First-principles data

When Sb (rhombohedral, R-3m) is measured, the vacancy formation energy is 1.4 eV. According to PBE+D4, the V_Sb[0] defect in A7 Sb (pure-element reservoirs, 32-atom supercell) (remark: doubtful: it includes the strain energy of another functional's geometry) has an energy of formation of 1.86 eV.
According to r2SCAN+D3(BJ)-ATM, the Sn_Zr defect (site 1 of 2) in Nb2Zr3HfN6 [P-6m2] (x_Sn = 16.7%) has an electronic density of states near the Fermi level (within about 0.4 eV) of 0.315 states/eV per atom.
At the PET-OMat-S (machine-learned potential) level, Al2Na2K4AsP3 [Cm] shows a volume of 26.4 Å3/atom.
Experimentally, ZrBaO3 (Pm-3m) has a volume of 14.73 Å³/atom (diffraction). At the PET-MAD-S 1.6+D3(BJ) (machine-learned potential) level, cubic ZrBaO3 [Pm-3m] shows a volume of 14.7 Å3/atom.
At the DFT-PBEsol level, the La_Nb[0] defect (site 1 of 2) in Nb2YLaO8 [C2] (supercell of 24 atoms) shows a net μ_spin per cell of 2 μB and a highest spin magnetic moment among all atomic sites of 0.307 μB.
In experiments on TiC (Fm-3m), the mean surface energy is 1.19 J/m² (face). At the vdW-DF level, the (110) surface of rock-salt TiC [Fm-3m] (10.7 Å film) (remark: doubtful: it includes the strain energy of another functional's geometry) shows a surface formation energy of 3.56 J m⁻².
According to DFT-r2SCAN, the Hf_Nb[0] defect (site 1 of 3) in Nb3Ta3Hf2C8 [P1] (supercell of 32 atoms) has a mean radial displacement of the defect's first coordination shell (positive outward) of 0.021 Å and a largest displacement magnitude among host-lattice atoms of 0.025 Å.
According to DFT-r2SCAN, SnSi2Ge3C6 [Cm] has an average distance from Si to its 4 nearest neighbors of 1.920 Å and an average distance from Ge to its 4 nearest neighbors of 1.992 Å.
According to WC, the V_Au[0] defect in half-Heusler PbAuY (pure-element reservoirs, 24-atom supercell) (remark: doubtful: it includes the strain energy of another functional's geometry) has an energy of formation of 1.81 eV.
According to DFT-r2SCAN, the V_Ge[0] defect (site 3 of 3) in Ge3Si11 [Cm] (supercell of 56 atoms) has a net μ_spin per cell of 0.000 μB and a highest spin magnetic moment among all atomic sites of 0.000 μB.
At the DFT-PBE level, the Ga_Si defect (site 1 of 2) in YSi2NbO8 [I-4m2] (x_Ga = 25%) shows a unit-cell edge length a of 6.789 Å, a c-axis lattice parameter of 6.102 Å, an average nearest-neighbor distance at the 4-coordinate dopant site of 1.832 Å and a relative change in volume per atom of 3.595 %.
At the DFT-r2SCAN level, the Fe_Nb defect in NiNbSi [F-43m] (1 out of 8) (remark: doubtful: it includes the strain energy of another functional's geometry) shows a substitution energy of 0.39 eV.
According to DFT-PBEsol, the La_i[0] defect in IrLaSi3 [I4mm] (supercell of 25 atoms) has an electronic density of states near the Fermi level (within about 0.4 eV) of 0.362 states/eV per atom.
According to DFT-PBE, the (110) facet of WTa [Pm-3m] (6.9 Å slab) has an electronic density of states near the Fermi level (within about 0.2 eV) of 0.926 states/eV per atom.
At the GFN1-xTB (tight binding) level, In6P4SbAs [Cm] shows a volume of 27.8 Å3/atom.
At the PET-OMat-S+D3(BJ) (machine-learned potential) level, Ga2AlLi3S6 [C2] shows a volume of 18.6 Å3/atom.